Computed values

| compound | symmetry | theory | remark | formation energy [eV/atom] | experimental value |
|---|---|---|---|---|---|
| Hf₂TlC MAX phase | - | AM05 | doubtful: it includes the strain energy of another functional's geometry | -0.70 | - |
| monoclinic intermetallic Fe₂Co₇Ni₃ | Cm | DFT-r2SCAN | - | -0.01 | - |
| orthorhombic intermetallic Ca₂MgAu₂ | Immm | DFT-r2SCAN | - | -0.71 | - |
| trigonal intermetallic NbIr₂Cu₃Al₂ | P3m1 | DFT (LDA) | doubtful: it includes the strain energy of another functional's geometry | -0.25 | - |
| tetragonal intermetallic Sr₂PdAg | P4/mmm | RPA@r2SCAN | - | -0.39 | - |
| trigonal Lu₂S₂Te | P3̄m1 | PET-OMat-S (machine-learned potential) | - | -1.77 | - |
| trigonal ordered Mg₀.₇₅Zn₀.₂₅Se₀.₂₅Te₀.₇₅ | P3m1 | MS2 | - | -0.89 | - |
| tetragonal intermetallic LuGa₃ | I4/mmm | DFT-r2SCAN | - | -0.46 | LuGa3 (Pm-3m): formation enthalpy = -209 kJ/mol (high-temperature direct synthesis calorimetry) |
| orthorhombic intermetallic TaMoCo₃Ni₃ | Amm2 | DFT (LDA) | doubtful: it includes the strain energy of another functional's geometry | -0.26 | - |
| KRbLiHgF6 | P4/nmm | DFT-r2SCAN | - | -2.37 | - |
| orthorhombic potassium palladium sulfide (K₂PdS₂) | Cmc2₁ | revTPSS | doubtful: it includes the strain energy of another functional's geometry | -0.88 | - |
| rhombohedral CdBe₄SSe₄ | R3m | DFT-r2SCAN | - | -0.86 | - |
| monoclinic Bi₆S₂Se₂Te₅ | C2/m | r2SCAN+D3(BJ) | - | -0.34 | - |
| monoclinic CsCN₅O₂ | Cc | DFT (LDA) | doubtful: it includes the strain energy of another functional's geometry | -0.56 | - |
| tetragonal intermetallic CoRu₂Cu | P4/mmm | SevenNet-0 (machine-learned potential) | - | 0.22 | - |
| rhombohedral GaSCl | R3m | r2SCAN+D3(BJ) | - | -1.11 | - |